DFT results

[r2SCAN+rVV10] ordered Rb0.5Li0.5Cl [P4/nmm]: ε(0) = 6.3
[r2SCAN+rVV10] KMnBi [P4/nmm]: conduction-band density of states effective mass = 0.16 m0, m*_e along the lightest axis = 0.16 m0, electron effective mass in the heaviest direction = 0.21 m0, interband spacing to the next-higher band at the electron band edge = 0.64 eV, hole density-of-states effective mass = 3.66 m0, minimum eigenvalue of the hole effective-mass tensor = 0.45 m0
[r2SCAN, quasi-harmonic to first order] SrBiO2I [Cmcm]: average linear CTE at room temperature (r2SCAN) = 17.8 ppm/K, Grüneisen γ (300 K, r²SCAN) = 1.24
[DFT (r2SCAN)] KNb3S6 [P6322]: mean atomic volume = 24.2 A^3/atom
[r2SCAN+U] zinc chromite [Fd-3m]: formation energy = -2.26 eV per atom [measured: formation enthalpy = -1550 kJ/mol (298 K, thermochemical tables)]
[hybrid DFT (HSE06)] Sc2GaSe2F5 [I-4m2]: theoretical energy gap = 2.30 eV
[DFT-PBE] K2Au [Fm-3m]: density ρ = 3.47 g/cc, signed distance to the hull of all other phases (positive above) = 20 meV/atom, cohesive energy = 1.78 eV per atom, N(E_F) = 0.90 per eV per atom
[hybrid DFT (HSE06)] zinc-blende cadmium selenide [F-43m]: theoretical direct band gap = 1.52 eV [measured: band gap = 1.67 eV (zincblende)]
[r2SCAN+D4] zirconium tetrachloride [Imma]: mean atomic volume = 27.5 A^3/atom [measured: ZrCl4 (P2/c): volume = 27.82 Å³/atom (diffraction)]
[r2SCAN+rVV10 with independent particles and HSE06's gap, where absorption reaches 1 per μm] KCaTaS4 [Pnma]: photon energy at α = 1 × 10⁴ cm⁻¹ = 3.54 eV
[r2SCAN+D4] LiBiSeBr2 [Cmcm]: theoretical energy gap = 2.13 eV
[hybrid DFT (HSE06)] AgInP2Se6 [R3]: theoretical energy gap = 1.60 eV
[rev-vdW-DF2] Na2Tl2OBr2 [I4/mmm]: theoretical energy gap = 2.29 eV
[DFT (r2SCAN)] ordered Ta0.5Nb0.5C [P63/mmc]: signed distance to the hull of all other phases (positive above) = -22 meV/atom
[DFT (r2SCAN)] PdAgH2 [R-3m], no spin: bulk modulus = 122 GPa
[HSE06+D3] Te2ICl [C2/m]: theoretical direct band gap = 1.40 eV, density ρ = 5.52 g/cc